DFT results

With r²SCAN+U+rVV10, we obtain for Fe1 I5 Tl3 [No. 72] a calculated min. direct gap of 2.28 eV.

With HSE, we obtain for defect stannite ZnGa2Se4 a calculated min. direct gap of 2.07 eV, a mass density of 5.08 g/cm3 and a formation energy ΔEcp relative to the most competing phases of 9 meV per atom. Experiment gives it a band gap of 2.44 eV (defective stannite, single crystal, 0 K, temperature-dependent optical absorption). Experiment gives ZnGa2Se4 (defect chalcopyrite, I-4) a density of 5.21 g/cm³ (structure assignment uncertain).

With HSE, we obtain for HgTeO2F2 [Cmcm] a calculated min. direct gap of 4.77 eV and a calculated Eg (with SOC) of 4.68 eV.

With r²SCAN, we obtain for BaZnSbTe4 [P21/c] a calculated min. direct gap of 1.09 eV.

Calculations on As1 Fe2 O5 [No. 12] with r²SCAN+U yield a calculated min. direct gap of 0.39 eV.

Calculations on Ir2 O7 Sn1 [No. 14] with r²SCAN+rVV10 yield a calculated min. direct gap of 0.20 eV.

Calculations on Ag1 B1 I4 [No. 63] with HSE yield a calculated min. direct gap of 2.55 eV.

Calculations on Cu7O3 [R-3] with r²SCAN yield a calculated min. direct gap of 1.04 eV.